Calculated properties

| Crystal | Symmetry | Case | Theory | Cell volume per atom [Å^3/atom] | experiment |
|---|---|---|---|---|---|
| CsKH6GeO6 | R3 | - | r²SCAN | 11.1 | - |
| In7P2As5 | R3m | - | GFN1-xTB (tight binding) | 27.6 | - |
| InScNiO4 | I4mm | - | MACE-MPA-0 (machine-learned potential) | 11.7 | - |
| ZrSiC2 | P6_3mc | - | PET-OMAD-S (machine-learned potential) | 13.2 | - |
| LaLuAl2O6 | R32 | - | GGA-PBE | 10.7 | - |
| Cu2ZnO4 | I41/a | +0.5% biaxial strain in the (110) plane | PET-OMAD-S (machine-learned potential) | 10.2 | - |
| CdMg4S3Se2 | R3m | - | r2SCAN+rVV10 | 24.4 | - |
| MgAl | R-3m | +1.5% strain applied along the [1-100] axis | GGA-PBEsol | 19.3 | - |
| Ta3V3GaGe | R3 | -1.5% biaxial strain in the (10-10) plane | GGA-PBEsol | 14.9 | - |
| YPd2B2C | I4/mmm | - | PW91 | 12.9 | - |
| LuTaO4 | P-4m2 | - | SevenNet-0 (machine-learned potential) | 11.2 | LuTaO4 (P2/c): volume 11.92 Å³/atom (diffraction) |
| orthorhombic GeSe | - | - | vdW-DF-cx | 23.7 | volume 22.57 Å³/atom (diffraction) |
| CoPd3Si4 | Pm | biaxial ε∥ = +1.2%, (001) plane | PET-MAD-S 1.6 (machine-learned potential) | 14.1 | - |
| Bi2ScAlO6 | P4/mmm | - | MACE-MPA-0 (machine-learned potential) | 12.4 | - |
| TaVS5 | Pmm2 | pressurized to 3 GPa | LDA | 19.3 | - |
| wurtzite InAs | - | biaxial ε∥ = -1%, (0001) plane | GGA-PBEsol | 27.8 | unstrained InAs (F-43m): volume 27.79 Å³/atom (diffraction) |